First-principles data

ZnGeN2 (space group R3m) by vdW-DF-cx → mean atomic volume 11.6 Å³/atom; vs measured: ZnGeN2 (Pna21): volume = 11.40 Å³/atom (diffraction)
FeCoBaAs2 (space group I-4m2, no. 119), +2% (001) biaxial strain by MACE-MPA-0 (machine-learned potential) → mean atomic volume 19.9 Å³/atom
ZrSnSe3 (space group R3m, no. 160) by SevenNet-l3i5 (machine-learned potential) → mean atomic volume 30.8 Å³/atom
RhBaSrO4 (space group I4mm, no. 107), +1.2% (001) biaxial strain by GGA-PBEsol → mean atomic volume 14.5 Å³/atom